Simulation summary

## orthorhombic HfVC in No. 69
GGA-PBEsol results
remark: without LO-TO splitting
highest phonon wavenumber at q = 0 (without LO–TO splitting): 594 cm⁻¹

## tetragonal CoAlGe in No. 129, +2% biaxial strain in the (110) plane, other dimensions held
OFR2 results
net spin moment: 0.17 Bohr magnetons per atom

## triclinic Ru2O2IBr3 in No. 1
r²SCAN results
density of states within about 0.2 eV of the Fermi energy: 0.331 states/eV per atom

## trigonal CaVZnF6 in No. 149
AM05 results
cell volume per atom: 13.4 Å^3/atom

## monoclinic Sn2SSeTe2 in No. 6
BEEF-vdW results
cell volume per atom: 31.3 Å^3/atom

## cubic ScNi4Cd in No. 216
N12 results
density of states within about 0.2 eV of the Fermi energy: 0.686 states/eV per atom

## tetragonal YTi2TaO8 in No. 119
r²SCAN results
remark: without LO-TO splitting
highest phonon wavenumber at q = 0 (without LO–TO splitting): 903 cm⁻¹

## tetragonal TiW in No. 139
HISS results
cell volume per atom: 16.1 Å^3/atom

## rhombohedral CsK2InCl6 in No. 148
HSE results
ΔEf: -1.79 eV atom⁻¹

## La2InCuSi2 in P-6m2
HSE results
density of states within about 0.2 eV of the Fermi energy: 0.447 states/eV per atom

## CsLiZnF6 in P312
GGA-PBEsol results
bulk modulus B0: 23 GPa

## monoclinic HgZn3S2Se2 in No. 6, +1% uniaxial strain along [100]
Stillinger-Weber (force field) results
softest optical mode frequency at q = 0 (negative if unstable): 65.29 cm⁻¹

## SrGaTlS4 in P4/nbm
HSE results
θD^el: 222.9 K

## trigonal Ca2H3Br in No. 164
r²SCAN results
D_calc: 3.009 g cm⁻³
mean distance to the closest neighbouring atom: 2.439 angstrom
lattice parameter along the a axis: 3.894 angstrom
cell parameter along the c axis: 6.855 angstrom
Ca-site bond length averaged over the 7 nearest neighbours: 2.402 angstrom
lab value: a = 3.914, c = 6.97 Å (cell quoted from ICSD entry 420928)

## trigonal InGaTe2 in No. 156
HISS results
computed band-gap energy: 1.17 eV

## trigonal BaLa in No. 164, on the lattice of BaSr
HSE results
computed band-gap energy: 0.00 eV

## AgCuIn2Te4 in I-4, at 3 GPa
HSE results
remark: without LO-TO splitting
highest phonon wavenumber at q = 0 (without LO–TO splitting): 188 cm⁻¹

## rhombohedral InAl4P3As2 in No. 160, at 1.5 GPa
r²SCAN results
lattice parameter along the a axis: 3.965 angstrom
cell parameter along the c axis: 48.59 angstrom
D_calc: 3.504 g cm⁻³
mean distance to the closest neighbouring atom: 2.388 angstrom
shortest bond length from In to its first coordination sphere: 2.485 angstrom
distance from indium to the furthest atom in its first coordination sphere: 2.612 angstrom

## half-Heusler LuNiSb in F-43m, at 12 GPa
PET-OMAD-S (machine-learned potential) results
mean phonon thermal conductivity κph at a temperature of 300 K: 14.66 W/m-K
isotopically pure lattice thermal conductivity κ_pure at 300 K, averaged over x, y and z: 14.77 W/m-K
lab value: LuNiSb (F-43m) at ambient pressure: thermal conductivity 5.9 W/(m K) (polycrystal, 300 K, less the electrons' part, laser flash)

## MgZrIrCo in F-43m, +3% biaxial strain in the (110) plane
HSE results
cell volume per atom: 16.0 Å^3/atom

## tetragonal BeC2 in No. 136
rVV10 results
computed band-gap energy: 1.89 eV

## cubic ScHfAl4 in No. 216
MS1 results
computed band-gap energy: 0.00 eV

## tetragonal CdMgZn2Te4 in No. 82
GW (G0W0@PBEsol) results
computed smallest valence-to-conduction band gap at the same k-point: 2.249 eV

## MgY2ScN in P4/mmm
r²SCAN results
cell volume per atom: 21.6 Å^3/atom